Calculated properties

With r²SCAN+D3, we obtain for cubic Laves phase HoPt₂ a V/N of 18 Å³/atom. In experiments on HoPt2 (Fd-3m), the volume is 18.19 Å³/atom (diffraction).